## Pt7PdSi4 [I-42m]
mBEEF results
density of states within about 0.4 eV of the Fermi level: 0.254 states/eV per atom

## Sr3CaNi4C4 [I-42m]
PBEsol results
density of states within about 0.4 eV of the Fermi level: 0.462 states/eV per atom
shear modulus (Hill average): 40.61 GPa
Young's modulus (Hill average): 106.6 GPa
highest zone-centre vibration of the computed cell: 797.7 cm⁻¹
energy of mixing from CaNiC and SrNiC in the P42/mmc structure: 4.654 meV/atom
Poisson's ratio (Hill average): 0.312

## Mn3Fe2NiAl6 [Cmmm]
PBEsol results
density of states within about 0.4 eV of the Fermi level: 0.584 states/eV per atom
spin polarisation near the Fermi level: -29.11 %
shear modulus (Hill average): 111.3 GPa
Young's modulus (Hill average): 273.1 GPa
highest zone-centre vibration of the computed cell: 389.6 cm⁻¹
largest spin moment on one atom: 2.343 μB

## Ga3AlPt4Ge4 [P-43m]
optB86b-vdW results
density of states within about 0.4 eV of the Fermi level: 0.315 states/eV per atom

## AlPd2Hf [I4/mmm]
LDA (VWN) results
density of states within about 0.4 eV of the Fermi level: 0.545 states/eV per atom

## Zr8Pt2AgAu [I4/mmm], -0.8% biaxial strain in the (100) plane
r²SCAN-L results
density of states within about 0.4 eV of the Fermi level: 0.645 states/eV per atom

## CaIn2SiGe [C2/m]
PBEsol results
density of states within about 0.4 eV of the Fermi level: 0.176 states/eV per atom
shear modulus (Hill average): 27.82 GPa
Young's modulus (Hill average): 70.74 GPa
highest zone-centre vibration of the computed cell: 286.3 cm⁻¹
energy of mixing from CaIn2Ge2 and CaIn2Si2 in the P-3m1 structure: 0.703 meV/atom
Poisson's ratio (Hill average): 0.272

## Al2Cd3ZnBa2Si2 [C2]
PBEsol results
density of states within about 0.4 eV of the Fermi level: 0.305 states/eV per atom
shear modulus (Hill average): 40.17 GPa
Young's modulus (Hill average): 97.61 GPa
highest zone-centre vibration of the computed cell: 345.9 cm⁻¹
Poisson's ratio (Hill average): 0.215
longitudinal speed of sound in a polycrystal: 4.404 km/s

## CuAu-I-type MnIr, +2.25% [001] uniaxial strain, lateral dimensions fixed
vdW-DF-C09 results
density of states within about 0.4 eV of the Fermi level: 1.143 states/eV per atom
largest spin moment on one atom: 2.637 μB

## Al2CuRh3 [P4/mmm]
LDA results
density of states within about 0.4 eV of the Fermi level: 0.614 states/eV per atom

## In5N2PAs2 [Imm2]
HSE06 results
density of states within about 0.4 eV of the Fermi level: 0.023 states/eV per atom

## Zn2Mg3Ag [Amm2]
rVV10 results
density of states within about 0.4 eV of the Fermi level: 0.297 states/eV per atom
energy of mixing from AgZn5 and AgMg5 in the P-62m structure: -51.88 meV/atom

## Cd7MgC4 [P-43m]
HISS results
density of states within about 0.4 eV of the Fermi level: 0.047 states/eV per atom
highest zone-centre vibration of the computed cell: 456.0 cm⁻¹

## MnMgGe [P4/nmm]
LDA results
density of states within about 0.4 eV of the Fermi level: 0.680 states/eV per atom
spin polarisation near the Fermi level: -11.56 %
largest spin moment on one atom: 3.164 μB
observed: ordered moment 2.9 μB (powder, for Mn, 2 K, neutron diffraction)

## ZnMg3Ni6W2 [I4mm]
r2SCAN results
density of states within about 0.4 eV of the Fermi level: 0.519 states/eV per atom
highest zone-centre vibration of the computed cell: 401.1 cm⁻¹
energy of mixing from WNi3Zn2 and WNi3Mg2 in the P4/mmm structure: -7.774 meV/atom

## Sn3STe4Se [P1]
rVV10 results
density of states within about 0.4 eV of the Fermi level: 0.559 states/eV per atom
highest zone-centre vibration of the computed cell: 214.2 cm⁻¹
energy of mixing from Sn3SSe5 and Sn3STe5 in the R3 structure: 3.926 meV/atom

## MoN (molybdenum mononitride) [Pnma]
OFR2 results
density of states within about 0.4 eV of the Fermi level: 0.407 states/eV per atom

## Ir8CoRu [P4/m]
PBEsol results
density of states within about 0.4 eV of the Fermi level: 1.026 states/eV per atom
shear modulus (Hill average): 232.7 GPa
Young's modulus (Hill average): 577.9 GPa
highest zone-centre vibration of the computed cell: 222.9 cm⁻¹
energy of mixing from Ir4Co and Ir4Ru in the I4/m structure: 5.618 meV/atom
Poisson's ratio (Hill average): 0.242

## NaCl-type mercuric selenide
r²SCAN+SOC results
density of states within about 0.4 eV of the Fermi level: 0.432 states/eV per atom

## ZrHfY4N6 [C2/m], biaxial ε∥ = -2.4%, (001) plane
AM05 results
density of states within about 0.4 eV of the Fermi level: 0.185 states/eV per atom

## Zr2NiGa3 [R-3m]
PBEsol results
density of states within about 0.4 eV of the Fermi level: 0.814 states/eV per atom
highest zone-centre vibration of the computed cell: 296.3 cm⁻¹

## Nb3W2 [Fmmm]
r2SCAN results
density of states within about 0.4 eV of the Fermi level: 0.868 states/eV per atom
highest zone-centre vibration of the computed cell: 247.7 cm⁻¹

## Au3PdSc2 [P4mm]
HISS results
density of states within about 0.4 eV of the Fermi level: 0.357 states/eV per atom

## ScCo3B2 [P6/mmm]
HSE06 results
density of states within about 0.4 eV of the Fermi level: 0.251 states/eV per atom

## Zr3Ge3Ta2C2 [Fmmm]
HSE06 results
density of states within about 0.4 eV of the Fermi level: 0.577 states/eV per atom
highest zone-centre vibration of the computed cell: 647.9 cm⁻¹

## YLa2Cl3 [C2/m]
rVV10 results
density of states within about 0.4 eV of the Fermi level: 0.842 states/eV per atom
shear modulus (Hill average): 12.07 GPa
Young's modulus (Hill average): 31.11 GPa
highest zone-centre vibration of the computed cell: 250.1 cm⁻¹
energy of mixing from YCl and LaCl in the R-3m structure: -17.46 meV/atom
Poisson's ratio (Hill average): 0.288

## Zn4AgInY6 [I4/mmm]
WC results
density of states within about 0.4 eV of the Fermi level: 0.867 states/eV per atom

## Zr2CO [P4mm], on the lattice of Zr2CN
LDA results
density of states within about 0.4 eV of the Fermi level: 0.318 states/eV per atom

## Ag2YbSi2 [Fmmm]
r²SCAN-L results
density of states within about 0.4 eV of the Fermi level: 0.280 states/eV per atom

## Ag2ZnLu3Li3 [P-6]
r2SCAN results
density of states within about 0.4 eV of the Fermi level: 0.733 states/eV per atom
highest zone-centre vibration of the computed cell: 389.1 cm⁻¹
energy of mixing from LiLuZn and LiLuAg in the P-62m structure: 1.054 meV/atom

## Tl4O4ClFI2 [Fmm2]
r²SCAN+rVV10 results
density of states within about 0.4 eV of the Fermi level: 0.112 states/eV per atom

## Sn2GeSi9 [P3m1], +2.4% axial strain in the [0001] direction
HSE06 results
density of states within about 0.4 eV of the Fermi level: 0.079 states/eV per atom
energy relative to the unstrained cell: 7.187 meV/atom
uniaxial stress, positive in tension: 4.189 GPa